Crystal & Space group & System & Functional & Cell volume per atom [Å^3/atom] & measured \\
\hline
orthorhombic Hf$_{2}$NbIn & Cmcm & - & HISS & 21 & - \\
ilmenite-type ZnSiO$_{3}$ & R-3 & ε_[0001] = +3.6%, uniaxial & rigid-ion Morse (force field) & 9 & unstrained ZnSiO3 (C2/c): volume 11.05 Å³/atom (diffraction) \\
Sr6AlInO2 & Fm-3m & -1.5% biaxial strain in the (001) plane & r2SCAN meta-GGA & 28 & - \\
orthorhombic MgZn$_{3}$S$_{2}$Se$_{2}$ & Fmm2 & - & r2SCAN meta-GGA & 22 & - \\
tetragonal BaCoRhP$_{2}$ & I-4m2 & - & DFT (PBEsol) & 18 & - \\
orthorhombic I & - & - & PET-MAD-S 1.6+D3(BJ) (machine-learned potential) & 40 & volume 41.15 Å³/atom (100 K, diffraction) \\
monoclinic Mg$_{8}$TiSi$_{3}$O$_{16}$ & Pm & - & rigid-ion Morse (force field) & 11 & - \\
B4NP2As & Pm & - & GAM & 11 & - \\
tetragonal CrAu$_{2}$ & I4/mmm & ε_[001] = -1.2%, uniaxial & MACE-MPA-0 (machine-learned potential) & 17 & - \\
TaW3 & Immm & - & r2SCAN meta-GGA & 16 & - \\
Zr2N2Te & Immm & - & r2SCAN meta-GGA & 20 & - \\
WMnFeZn & F-43m & - & WC & 12 & - \\
rhombohedral UCdO$_{4}$ & R-3m & biaxially strained by +1.5% in the (0001) plane & mBEEF & 13 & unstrained UCdO4 (Cmmm): volume 14.09 Å³/atom (diffraction) \\
tetragonal Sc$_{4}$Pt$_{3}$Zn & P4/mmm & biaxially strained by -1.6% in the (001) plane & SG4 & 17 & - \\
Hf2CoNiSi2Ge2 & P1 & P1 order with 38% unlike pairs & r2SCAN meta-GGA & 15 & - \\
trigonal ZrP$_{2}$O$_{6}$F$_{2}$ & P-3m1 & - & r2SCAN+D3(BJ) & 13 & - \\
trigonal GeSeO & P3$_{1}$ & - & DFT (PBEsol) & 21 & - \\
orthorhombic Sc$_{3}$InAl$_{2}$N$_{6}$ & Amm2 & - & PET-MAD-S 1.6 (machine-learned potential) & 11 & - \\
tetragonal Cu$_{3}$CS$_{4}$ & I-42m & ε_[001] = -0.5%, uniaxial & PET-MAD-S 1.6 (machine-learned potential) & 15 & - \\
LiSnAs & R-3m & - & rev-vdW-DF2 & 23 & - \\
orthorhombic VPd$_{2}$ & Immm & - & PET-MAD-S 1.6 (machine-learned potential) & 14 & volume 14.18 Å³/atom (diffraction) \\
cubic Sc$_{5}$AgS$_{8}$ & F-43m & biaxially strained by -0.5% in the (111) plane & SevenNet-l3i5 (machine-learned potential) & 22 & - \\
tetragonal InGaAsSb & P4/mmm & - & DFT (PBEsol) & 23 & - \\
monoclinic Hg$_{2}$Zn$_{4}$SSe$_{5}$ & Cm & - & PET-MAD-S 1.6 (machine-learned potential) & 24 & - \\